r2SCANh predicts that AsNa2NbO6 (C2/c, no. 15) has a calculated direct band gap of 4.78 eV, a bandgap calculated with spin–orbit coupling (SOC) of 4.77 eV, a ρ of 3.81 g/cm^3 and a formation energy ΔEcp relative to the most competing phases of -11 meV atom⁻¹.

r2SCAN+U predicts that GdO16V4Y3 (C222, no. 21) (remark: without scattering by spins) has a lattice thermal conductivity along the a axis at 300 K from the Boltzmann transport equation with r2SCAN+U of 7.87 W/(m K), a b-axis lattice thermal conductivity κl at T = 300 K from Boltzmann transport theory at the r²SCAN+U level of 5.99 W/(m K), a r²SCAN+U Boltzmann transport lattice thermal conductivity κ_lat along [001] at 300 K of 5.96 W/(m K), a lattice thermal conductivity along the most conductive direction at 300 K (BTE, r2SCAN+U) of 7.87 W/(m K) and a directionally averaged isotopically pure lattice thermal conductivity κ_lat at 300 K from the Boltzmann transport equation with r²SCAN+U of 6.62 W/(m K).

AMSET without the carriers' screening of phonons (r2SCAN's bands fitted to HSE06's, with spin-orbit coupling) predicts that Bi2SSe2 (R-3m, no. 166) has a μh (AMSET, 600 K) of 31 cm2/V·s, an AMSET power factor S²σ at optimal hole doping at 600 K of 10.1 μW/(cm K²), an AMSET thermopower at 600 K for 10¹⁹ cm⁻³ hole doping of 241 μV/K, a maximum p-type thermoelectric figure of merit at 600 K (assumed κL) of 0.31, an AMSET hole mobility along the second-best axis at 600 K of 37 cm2/V·s and a 1/τ_POP (holes, pure crystal, 600 K) of 140.8 per ps.

r2SCAN+DMFT at 600 K with a fixed double counting predicts that B4Fe3 (Immm, no. 71) has a change in resistivity ρ on lowering the assumed scattering rate from Γ to Γ/10 of 33 % and a paramagnetic DMFT electronic thermal conductivity at 600 K of 15.6 W/(m K).

In experiments on F6Rb3Y (I4/mmm), the volume is 20.16 Å³/atom (diffraction). r2SCAN0 gives F6Rb3Y (I4/mmm, no. 139) an average volume per atom of 23.4 Å³ per atom.

r²SCAN predicts that the (11-1) surface of ZnTiNb2O8 (P2) has an E_surf of 0.97 J/m².

r2SCAN+rVV10 predicts that Be2Nb (11-23) (P63/mmc, no. 194) has an E_surf of 2.94 J/m².

r²SCAN predicts that Zr6Sn2O (P4/mnc) has a net magnetization of 0.00 μB/atom.

r²SCAN gives BCuErRh2 (P4/mmm, no. 123) a modulus of elasticity in shear of 41.9 GPa and a Young's modulus of 117 GPa.

r²SCAN gives Cd5Se4S (R3m) a bulk modulus K of 53 GPa.

r2SCAN+rVV10 gives O4PbZr (P2/c, no. 13) a net magnetization of 0.00 μB/atom.

r²SCAN gives the (010) surface of KVO2(TeO4)·H2O (P21/c) an E_surf of 0.35 J/m².

r²SCAN gives RuTi5 (1 1 0) (P4/mmm, no. 123) an E_surf of 1.92 J/m².

r²SCAN predicts that ScTe4Y2 (C2/m, no. 12) has a ΔEf of -1.59 eV atom⁻¹.

r2SCAN+U predicts that Ag2CrO2 (P-3m1, no. 164) has a r2SCAN+U BTE phonon MFP at 50% thermal conductivity accumulation at 300 K of 27.2 nm and a four-phonon contribution to the total scattering rate of heat-carrying phonons at 300 K (BTE, r2SCAN+U) of 10.9 %.

r²SCAN gives the (201) surface of Ba2NdAlO5 (P21) an E_surf of 0.81 J/m².

r²SCAN gives Co25Ti4 (I-43m, no. 217) a highest magnetic moment on any atom of 1.85 Bohr magnetons, a μ0M of 1.40 T, an abs(P(EF)) of 50 % and a magnetic energy difference ΔE = E_other − EFM (lowest-energy other order) of 20 meV per magnetic atom.

r2SCAN+U+rVV10, for one domain at 0 K gives V3MoO6 (R3) an absolute c-axis piezoelectric strain coefficient d33 of 1.2 pC/N.

r²SCAN gives GeScZn (P63/mmc, no. 194) a minimum over directions of the r2SCAN phonon-limited resistivity ρ at 300 K of 25.92 μΩ·cm.

TASK gives B3LaO10Sr4 (Cm, no. 8) a calculated smallest vertical gap minus fundamental gap at the TASK level of 0.00 eV.

HSE gives Ba2HfO4 (I4/mmm) a calculated direct band gap of 5.07 eV, a ρ of 7.36 g/cm^3 and a formation energy ΔEcp relative to the most competing phases of -11 meV atom⁻¹.

r²SCAN predicts that Ho2Pt5Si2 (P4/mmm, no. 123) has an average volume per atom of 16.9 Å³ per atom.

r2SCAN+U predicts that GaTaO4 (I41md) has a ρ of 8.03 g/cm^3 and a formation energy ΔEcp relative to the most competing phases of 40 meV atom⁻¹.

Boltzmann equation in r2SCAN+rVV10, with S's mass set to 79 gives CdGa4SSb4 (R3m, no. 160) (temperature: 300, mass of: S, mass: 79.0) an orientation-averaged phonon thermal conductivity at 300 K from the Boltzmann transport equation using r²SCAN and a modified mass for one element of 10.32 W/(m K), a lattice thermal conductivity along the most conductive direction at 300 K (BTE, r2SCAN, atomic mass of one element changed) of 11.74 W/(m K), a r2SCAN BTE phonon thermal conductivity κph in the direction of poorest heat conduction at 300 K, with one element assigned a different mass of 7.49 W/(m K), a ratio of κph along the most conductive direction to that along the least conductive at 300 K with one element assigned a different mass (Boltzmann transport, r²SCAN meta-GGA) of 1.57, a mean phonon thermal conductivity of the isotopically pure crystal at 300 K from the Boltzmann transport equation in r2SCAN, with the mass of one element altered of 10.50 W/(m K) and a mean phonon Γ/ω at 300 K (r2SCAN BTE, atomic mass of one species altered) of 0.85 %.